DFT results

rutile GeO2 (space group P42/mnm) by WC → theoretical smallest direct gap 0.886 eV; vs observed: band gap = 4.6 eV (rutile)
strontiofluorite (SrF2), +1.2% equibiaxial strain in (110) by HSE06@PBE → theoretical smallest direct gap 9.079 eV
O2 Ti1 (space group P3_221, trigonal), +1.6% equibiaxial strain in (0001) by PBE0 → theoretical smallest direct gap 5.667 eV; vs observed: unstrained O2 Ti1 (anatase, I41/amd): smallest direct gap = 3.98 eV (experiment quoted from earlier work)
Cl2 Mg1 (space group P4_2/mnm, tetragonal), -2% equibiaxial strain in (001) by GW (G0W0@LDA) → theoretical smallest direct gap 7.179 eV; vs observed: unstrained Cl2 Mg1 (R-3m): band gap = 7.5 eV (estimated from Cl K X-ray emission and absorption spectra)
Al1 B3 N4 (space group P-6m2, hexagonal) by HSE06 hybrid DFT → theoretical smallest direct gap 3.840 eV
B3 AlSb by DFT (PBEsol) → theoretical smallest direct gap 1.471 eV; vs observed: smallest direct gap = 2.3 eV
ZnO (space group P42/mnm) by HSE06@PBE → theoretical smallest direct gap 2.565 eV; vs observed: ZnO (P63mc): band gap = 3.2 eV (bulk)
Nb2 O5 (space group Cmmm, orthorhombic) by WC → theoretical smallest direct gap 2.098 eV; vs observed: Nb2 O5 (orthorhombic, Pbam): band gap = 3.5 eV
GeS (space group Fm-3m), on the lattice of GeSe by HSE06 hybrid DFT → theoretical smallest direct gap 0.495 eV; vs observed: unstrained GeS (Pnma): smallest direct gap = 1.6 eV (single crystal, room-temperature absorption)
Li2CdZnF6 (space group R3), +2.4% uniaxial strain along [11-20] by GLLB-SC → theoretical smallest direct gap 7.298 eV
Bi1 Ga2 La1 O6 (space group P4/mmm, tetragonal), 10 GPa by RPBE → theoretical smallest direct gap 2.992 eV
Br1 H3 Li4 O3 (space group P2_1/m, monoclinic) by LAK → theoretical smallest direct gap 5.009 eV
MgZn5O6 (space group R3), -2% biaxial strain in the (0001) plane by vdW-DF-cx → theoretical smallest direct gap 1.192 eV
La1 Lu2 O6 Y1 (space group Pm, monoclinic), -2% strain applied along the [100] axis by HSE06@PBE → theoretical smallest direct gap 5.378 eV
Co2 Mg1 O4 (space group Pmmn, orthorhombic), -3.6% equibiaxial strain in (100) by DFT (PBE) → theoretical smallest direct gap 0.614 eV
N2 Rb1 Sc1 Zn1 (space group P-4m2, tetragonal) by B3LYP → theoretical smallest direct gap 3.254 eV
ordered Mg0.5Zn0.5Te (space group P3m1, trigonal) by HSE06 hybrid DFT → theoretical smallest direct gap 2.092 eV
HfZrS4 (space group P2/m), +2.25% shear strain between [010] and [100] by DFT (PBE) → theoretical smallest direct gap 0.911 eV
Al1 N1 (space group P-6m2, hexagonal) by HSE06@PBE → theoretical smallest direct gap 2.886 eV; vs observed: Al1 N1 (F-43m): smallest direct gap = 5.93 eV (film, spectroscopic ellipsometry)
Au6 Cs4 S5 (space group P31m, trigonal) by HSE06@PBE → theoretical smallest direct gap 3.181 eV
Ga1 In1 O3 (space group R32, rhombohedral), +1.5% strain along [0001], no Poisson relaxation by HSE06@PBE → theoretical smallest direct gap 3.233 eV; vs observed: unstrained Ga1 In1 O3 (β-Ga2O3 type, C2/m): band gap = 3.3 eV (approximate)
Al1 As4 Ga1 In2 (space group Cm, monoclinic) by HSE06 hybrid DFT → theoretical smallest direct gap 0.764 eV
Te1 Zn1 (space group F-43m, cubic) by DFT (PBE) → theoretical smallest direct gap 1.071 eV; vs observed: band gap = 2.26 eV (bulk)
2H-AlP by HSE06 hybrid DFT → theoretical smallest direct gap 3.159 eV; vs observed: AlP (F-43m): smallest direct gap = 3.62 eV
Li2TaNbO6 (space group P4/m) by GW (G0W0@PBE) → theoretical smallest direct gap 3.498 eV
HfTiSi2O8 (space group I-4m2), -2.4% biaxial strain in the (001) plane by HSEsol → theoretical smallest direct gap 4.433 eV
In2AlAs3 (space group P3m1), -2% uniaxial strain along [1-100] by GW (G0W0@PBE) → theoretical smallest direct gap 0.748 eV
O6 Sb1 Sr1 Ta1 (space group F-43m, cubic), lattice fixed to that of CaTaSbO6 by HSE03 → theoretical smallest direct gap 4.638 eV
ordered W0.5Mo0.5S2, ultrathin sheet, biaxial strain ε_∥ = +0.75% by HSEsol → theoretical smallest direct gap 2.314 eV
K3 Nb1 O8 (space group I-42m, tetragonal), +2% equibiaxial strain in (110), other strain components zero by optB88-vdW → theoretical smallest direct gap 2.876 eV
ordered Sc0.75In0.25N (space group R-3m, rhombohedral), -2% equibiaxial strain in (0001) by DFT (PBEsol) → theoretical smallest direct gap 1.412 eV
cubic perovskite LiTaO3 by HSE06@PBE → theoretical smallest direct gap 4.925 eV; vs observed: LiTaO3 (R3c): smallest direct gap = 4.9 eV (298 K)